We ran LC-ωPBE on Tl<sub>2</sub>TeI<sub>6</sub> (P2<sub>1</sub>/c) (geometry optimized at the r²SCAN+rVV10 level) and found that its calculated energy gap is 5.96 eV. Experimentally, Tl2TeI6 (P21/c) has an optical gap of 1.47 eV (optical).

When Cu<sub>2</sub>CdSiS<sub>4</sub> (Pmn2<sub>1</sub>) (r²SCAN-relaxed geometry) is calculated with B3LYP, the calculated energy gap is 2.64 eV. In the lab, Cu2CdSiS4 (Pmn21) shows a band gap of 2.45 eV (orthorhombic).

We ran HSE06+D3 on SrHI<sub>3</sub>O<sub>9</sub> (P2<sub>1</sub>/c) and found that its calculated energy gap is 4.64 eV.

When half-Heusler TiPtSn is calculated with HSE06, corrected for spin-orbit coupling, the calculated energy gap is 1.27 eV.

We ran r²SCAN0 on B2 thallium chloride and found that its calculated energy gap is 3.80 eV. Measurements on TlCl (Pm-3m) find a band gap of 3.2 eV (cubic).

We ran CAM-B3LYP on K<sub>3</sub>Nb<sub>2</sub>AsSe<sub>11</sub> (Cc) (geometry optimized at the r²SCAN+rVV10 level) and found that its calculated energy gap is 4.59 eV.

When CuHg(SeO3)2 (P21/c) (on the r2SCAN structure) is calculated with HSE, the calculated energy gap is 3.89 eV.

When ZnCr<sub>2</sub>Se<sub>4</sub> (Fd-3m) (r²SCAN-relaxed geometry) is calculated with PBEsol+DMFT at 600 K, paramagnetic, the calculated energy gap is 1.00 eV. Measurements on it find an optical gap of 1.28 eV (at room temperature, by optical measurement, on a single crystal).

When modified-fluorite ruthenium dioxide is calculated with HSE, the calculated energy gap is 0.92 eV. In experiments on RuO2 (rutile, P42/mnm), the band gap is 0 eV (metallic, no gap).

We ran BEEF-vdW on marcasite-type ruthenium diphosphide (Pnnm) and found that its calculated energy gap is 0.49 eV. Experiment gives it an optical gap of 1.0 eV (298 K, approximate, sintered sample, diffuse reflectance).

We ran an optimally tuned hybrid with spin-orbit coupling on chalcopyrite CuInS2 (I-42d) (on the r2SCAN structure) and found that its calculated energy gap is 1.26 eV. When it is measured, the band gap is 1.53 eV (bulk).

When KBaB<sub>5</sub>O<sub>9</sub> (P2<sub>1</sub>/c) (r²SCAN-relaxed geometry) is calculated with G0W0@r²SCAN, plus r²SCAN's shift by spin-orbit coupling, the calculated energy gap is 8.21 eV.